DFT results

compound	symmetry	system	lab value	functional	remark	result
monoclinic Co₆Ga₁₉	C2/m, monoclinic	-	-	DFT-r2SCAN	another defect is cheaper	lowest formation energy of an AB + BA antisite defect pair 0.86 eV
triclinic La₄AgO₇	P1̄, triclinic	(011̄) facet	-	DFT-r2SCAN	-	surface energy γ 0.83 J/m2
Mn2VGe	Fm-3m	double counting: fixed, kelvin: 600	-	r²SCAN+DMFT at 600 K with a fixed double counting	-	magnetic-ion contribution to the states at the poorer edge of the DMFT gap (0 if there is no gap or a wide band sets it) 0.00 %
Li3ReN3	P21/c	-	-	DFT-HSE06	-	calculated bandgap 2.76 eV
monoclinic GaTe	-	-	volume 29.94 Å³/atom (diffraction)	vdW-DF3-opt2	-	volume per atom 30.4 A^3/atom
orthorhombic Rb₅DyO₄	Pbca, orthorhombic	-	-	a learned potential, on slabs that it relaxed and DFT didn't	-	⟨γ⟩_Wulff (MLIP-relaxed slabs, not DFT-relaxed) 0.40 J/m2; Wulff area fraction of the main facet family from slabs relaxed with a machine-learning potential but not with DFT 68 %; equilibrium morphology flatness from MLFF-optimised slabs without DFT re-optimisation 1.13; elongation of the equilibrium crystal shape from slabs relaxed with a machine-learned potential rather than DFT 1.01; Wulff shape sphericity (MLIP-relaxed slabs, no DFT relaxation) 0.916
tetragonal Hf₂NbTe₂	I4/mmm, tetragonal	(001) facet	-	DFT-r2SCAN	-	ΔE_ads(OH) at the r²SCAN level 0.70 eV; ΔE_ads(OOH) at the r²SCAN level 4.11 eV; OH adsorption energy minus OOH adsorption energy with the r2SCAN meta-GGA functional -3.402 eV
orthorhombic Ca₂SnO₄	Pbam, orthorhombic	-	-	a hybrid's calculation of manganese's light (HSE06 ΔSCF on r²SCAN+U's structure, scaled to measurement)	-	Mn²⁺ emission energy 1.766 eV
triclinic Ba₄Sn₁₁RuO₁₆	P1, triclinic	-	-	DFT-r2SCAN	-	ΔEf -1.74 eV/atom
hexagonal BaAg₃Zn₂	P6/mmm, hexagonal	(303̄1) facet	-	r²SCAN+rVV10	-	electron work function 3.33 eV
Sr3GeO5	I4/mcm	-	-	DFT-r2SCAN	-	elastic shear modulus 53 GPa; Young's modulus 133 GPa
LaIr3B2	P6/mmm	-	-	DFT-r2SCAN	-	elastic shear modulus 114 GPa; Young's modulus 296 GPa